When rutile GeO2 (P42/mnm, No. 136) is calculated with PBEsol (remark: doubtful), the formation energy is -1.79 eV atom⁻¹. In the lab, it shows a formation enthalpy of -580.1 kJ/mol (298.15 K).
When LiTi2Cr6O13 (R-3, No. 148) is calculated with PBE+U, the largest on-site spin moment is 3.100 Bohr magnetons.
When L12 Pt3Al is calculated with PBEsol, the min. optical phonon freq. at Γ (imag. as negative) is 103.2 cm⁻¹.
When hexagonal CdSe is calculated with PBE+D3(BJ), the G_Hill is 13.36 GPa, the E_VRH is 36.80 GPa, the energy difference ΔE vs. the rock salt (B1) structure is -52.65 meV per atom, the ν_H is 0.377, the isotropic aggregate V_P is 3.489 km/s and the transverse acoustic velocity v_T in polycrystalline form is 1.550 km/s. Measurements on it find a shear modulus of 15.3 GPa, a Young's modulus of 42 GPa, a Poisson's ratio of 0.37, a longitudinal speed of sound of 3.63 km/s and a transverse speed of sound of 1.54 km/s (300 K).
When PtCo (C2/m, No. 12) is calculated with PBE, the crystallographic density D_x is 15.62 g/cm^3, the mean nearest-neighbor separation is 2.593 angstrom, the unit cell dimension a is 9.597 angstrom, the b-axis lattice constant is 2.697 angstrom, the c-axis lattice parameter is 4.589 angstrom and the β angle of the conventional unit cell is 114.6 degrees. Experiment gives PtCo (P4/mmm) a density of 15.5 g/cm³.
When ordered Sn0.75Si0.25Se2 (Immm, No. 71) is calculated with PBE, the crystallographic density D_x is 5.162 g/cm^3, the mean nearest-neighbor separation is 2.580 angstrom, the unit cell dimension a is 7.792 angstrom, the b-axis lattice constant is 9.146 angstrom and the c-axis lattice parameter is 9.172 angstrom.
When TiSiP2I2 (Pm) (at 1 GPa) is calculated with r2SCAN, the electronic density of states near the Fermi level (within about 0.2 eV) is 0.250 states/eV per atom.
We ran PBEsol on Li2NbBiO6 (R3, No. 146) ((0001) in-plane biaxial strain of +1.5%) and found that its electron effective mass m* is 0.64 m0.